Computed values

Fe3SnTe2 (space group P63/mmc) by rVV10 (remark: without LO-TO splitting) → highest Γ-point phonon frequency 283 1/cm
BaCoRh4P2 (space group Immm) by PET-OMat-S (machine-learned potential) (remark: without LO-TO splitting) → highest Γ-point phonon frequency 405 1/cm
cubic CsSnCl3 by MACE-MPA-0 (machine-learned potential) (remark: without LO-TO splitting) → highest Γ-point phonon frequency 74 1/cm
PtNi2Ge (space group I-4m2) by MACE-MPA-0 (machine-learned potential) (remark: without LO-TO splitting) → highest Γ-point phonon frequency 214 1/cm
Sc2ZnAl (space group P4/mmm) by HSE06 (remark: without LO-TO splitting) → highest Γ-point phonon frequency 278 1/cm
Ti6ScInN2 (space group P4/mmm) by PET-OMAD-S (machine-learned potential) (remark: without LO-TO splitting) → highest Γ-point phonon frequency 596 1/cm
HfTi2C2 (space group P3m1) by PET-OMat-S (machine-learned potential) (remark: without LO-TO splitting) → highest Γ-point phonon frequency 626 1/cm
HfHgS2 (space group R-3m) by PET-OMAD-S (machine-learned potential) (remark: without LO-TO splitting) → highest Γ-point phonon frequency 319 1/cm
Mo3Se4 (space group R-3m) by rVV10 (remark: not the ground state; without LO-TO splitting) → highest Γ-point phonon frequency 222 1/cm
BaPt2Si (space group P63/mmc) by MACE-MPA-0 (machine-learned potential) (remark: without LO-TO splitting) → highest Γ-point phonon frequency 286 1/cm
K2GeF6 (space group P-3m1), +2.4% biaxial strain in the (0001) plane, other dimensions held by PBEsol (remark: without LO-TO splitting) → highest Γ-point phonon frequency 574 1/cm [expt.: unstrained K2GeF6 (P-3m1): highest zone-centre phonon = 630 cm⁻¹ (powder, Raman)]
Cs3AlF6 (space group I4/mmm) by SevenNet-l3i5+D3(BJ) (machine-learned potential) (remark: without LO-TO splitting) → highest Γ-point phonon frequency 578 1/cm
NbRuCoAl (space group F-43m) by PBEsol (remark: without LO-TO splitting) → highest Γ-point phonon frequency 313 1/cm
CdAl4P4S (space group R3m) by PET-OMat-S (machine-learned potential) (remark: without LO-TO splitting) → highest Γ-point phonon frequency 467 1/cm
CrTa2Se4 (space group C2/m) by PET-OMat-S (machine-learned potential) (remark: without LO-TO splitting) → highest Γ-point phonon frequency 255 1/cm
Li2SiTeO6 (space group R3) by PBEsol (remark: without LO-TO splitting) → highest Γ-point phonon frequency 713 1/cm